Calculated properties

* Zr₃NbS₈ (zirconium niobium sulfide) in R3̄m, rhombohedral, free-standing 2D crystal, N = 2 layers: r2SCAN+rVV10 electronic density of states near the Fermi level (within about 0.2 eV) 0.409 states/eV per atom
* MgPt2Ga in I4/mmm: HSEsol electronic density of states near the Fermi level (within about 0.4 eV) 0.192 states/eV per atom
* Y₁₀In₃Te₃ (yttrium indium telluride) in P6̄2m, hexagonal, Se_Te, 1 out of 6: HSE06 electronic density of states near the Fermi level (within about 0.4 eV) 0.553 states/eV per atom
* VMoO₅ (vanadium molybdenum oxide) in P4/n, tetragonal: rVV10 electronic density of states near the Fermi level (within about 0.4 eV) 0.123 states/eV per atom, spin polarization P close to the Fermi level 44.79 %, largest local magnetic moment (spin contribution) 0.643 μ_B [measured: ordered moment = 0.41 μB (for V, 2 K, neutron powder diffraction)]
* Ru-Cu-Al compound Ru₂Cu₇Al₃ in P3m1, trigonal, Va_Cu⁰ (next to 3 Al and 8 Cu), 36-site supercell: r2SCAN+SOC electronic density of states near the Fermi level (within about 0.4 eV) 0.468 states/eV per atom
* Ru5Rh2Al7 in P2/m, Co substituting for Rh, 1 in 4: MACE-MPA-0 (machine-learned potential) substitutional energy 1.18 eV
* RbICl in P-1, (100) surface, 18.3 Å film: r2SCAN mean nearest-neighbour distance 3.027 Å, film thickness (nucleus to nucleus) 16.17 Å, minimum atomic pair distance r_min 2.764 Å
* open-framework Si (Si24), Be_Si (site 2 of 3), x_Be = 1.67%: r2SCAN (remark: doubtful) net spin magnetization integrated over the cell 0.500 μ_B, largest local magnetic moment (spin contribution) 0.062 μ_B